According to PBEsol, Fe4W [I4/mmm] has a lowest optical phonon at the zone centre (negative if imaginary) of 138.5 cm⁻¹.
According to r2SCAN, ZnSc2Sb [Amm2] has a density of states within about 0.2 eV of the Fermi level of 0.684 states/eV per atom, a mean Fermi velocity of 3.395 10⁵ m/s, a Drude plasma energy (mean over directions) of 3.240 eV and a resistivity times mean free path, ρλ (mean over directions) of 17.32 10⁻¹⁶ Ω m².
According to r2SCAN, ZnTe [Pmmn] has a lowest optical phonon at the zone centre (negative if imaginary) of 30.31 cm⁻¹, a mean lattice thermal conductivity at 300 K of 2.723 W/(m K) and a mean lattice thermal conductivity at 300 K with a single isotope of each element of 2.767 W/(m K). As measured, ZnTe (F-43m) has a thermal conductivity of 18 W/(m K) (300 K).
At the PBEsol level, Cu2Ag [Fd-3m] shows a formation energy of 0.07 eV/atom.
At the HSE06 level, MoV4 [R-3m] (under an applied pressure of 12 GPa) (remark: doubtful: the k-mesh, or the interpolation on it, may be too coarse; without LO-TO splitting) shows a highest zone-center phonon frequency of 293 cm-1.
At the PBEsol level, GaAgMg2Ba [I4mm] (remark: doubtful: it relaxed to a cell whose proportions differ from the given one's by over 8%) shows a lowest optical phonon at the zone centre (negative if imaginary) of 85.64 cm⁻¹.
According to PBEsol, HgMgSeTe [Cm] has a mean distance from the Mg site to its 4 nearest neighbours of 2.692 Å.
At the HSE06 level, CoIrRuNb [Pmmm] (+1.6% isotropic strain within the (001) plane) shows a density of states within about 0.2 eV of the Fermi level of 0.475 states/eV per atom, a mean Fermi velocity of 5.834 10⁵ m/s, an energy relative to the unstrained cell of 11.22 meV/atom and a mean in-plane stress, positive in tension of 8.074 GPa.
According to PBEsol, In4PAs2Sb [R3m] has a formation energy of -0.14 eV/atom.
At the PBEsol level, InCuNi2 [I4/mmm] shows a lowest optical phonon at the zone centre (negative if imaginary) of 149.1 cm⁻¹, a resistivity from phonons at 300 K (in the basal plane) of 6.146 μΩ cm, a resistivity from phonons at 300 K (along c) of 2.855 μΩ cm, an electron-phonon coupling constant λ of 0.128 and an electrons' mean free path at 300 K of 23.15 nm.
At the PBEsol level, IrRu2W [Cmcm] shows a bulk modulus of 359 GPa.
According to MACE-MPA-0 (machine-learned potential), Al4GeO8 [C2/m] (uniaxial strain ∥ [100]: +2%) has a volume of 10.3 Å³/atom.
At the rMS-RPBEl level, Ga3AlSbAs3 [Pm] shows a volume of 24.9 Å³/atom.
According to r2SCAN, NiCo2Ru2 [P2/m] has a density of states within about 0.2 eV of the Fermi level of 1.033 states/eV per atom, a spin polarisation near the Fermi level of -29.73 % and a largest spin moment on one atom of 2.073 μB.
At the LMBJ level, ordered Sc0.5In0.5N [P4mm] shows a calculated band gap of 1.40 eV.
According to PBEsol, Cd3Mg3S4Te2 [P3m1] has an elastic Debye temperature of 215.6 K.
At the PBEsol level, TlLiMg2Se4 [Cm] shows a mean electron effective mass of 0.12 m_e.
At the LDA level, Hf3S5Te [R3] (remark: doubtful: it includes the strain energy of another functional's geometry) shows a formation energy of -1.53 eV/atom.
At the HSE06 level, Ir4Fe [I4/m] (remark: not the ground state) shows a net magnetic moment of 0.81 μB/atom.
At the HISS level, Nb2BSb [P6_3/mmc] shows a volume of 16.1 Å³/atom.
According to rSCAN, ordered Sn0.125Si0.375Ge0.5 [R3m] (remark: doubtful: it includes the strain energy of another functional's geometry) has a formation energy of 0.07 eV/atom.
At the BLYP level, Ti4S3O3 [C2] shows a calculated band gap of 0.00 eV.
At the LDA level, GaYH6 [R-3m] (+2% isotropic strain within the (0001) plane) shows a density of states within about 0.2 eV of the Fermi level of 0.101 states/eV per atom.
At the r2SCAN+D3(BJ) level, Sn3TeSe5 [R3] shows a mean electron effective mass of 0.30 m_e.
According to Stillinger-Weber (force field), Zn5SSe3Te [R3m] (remark: without LO-TO splitting) has a highest zone-center phonon frequency of 425 cm-1.
At the AM05+U level, Cu2NiSiO4 [P2/m] (+1.6% uniaxial strain along [001], other dimensions held) shows a largest spin moment on one atom of 1.742 μB, an energy relative to the unstrained cell of 3.329 meV/atom and a uniaxial stress, positive in tension of 7.327 GPa.
At the r2SCAN level, Cu2CaSiTe4 [I-42m] shows a lowest optical phonon at the zone centre (negative if imaginary) of 28.45 cm⁻¹, a mean electronic relative permittivity of 8.529 and a long-wavelength refractive index (mean over directions) of 2.920.
According to r2SCAN, Cs2TeCl4Br2 [I4/mmm] has a formation energy of -1.48 eV/atom.
According to r2SCAN, Al4NPSbAs [I-4] has a calculated smallest direct gap of 1.504 eV.
According to r2SCAN, In2GaAlP4 [I-4] has a volume of 22.9 Å³/atom.
According to rVV10, SnSTe [C2/m] has a density of states within about 0.2 eV of the Fermi level of 0.328 states/eV per atom.
According to PET-OMat-S (machine-learned potential), Sn2GaAlZn4Ba2 [Amm2] has a transverse speed of sound in a polycrystal of 1.959 km/s and an elastic Debye temperature of 223.1 K.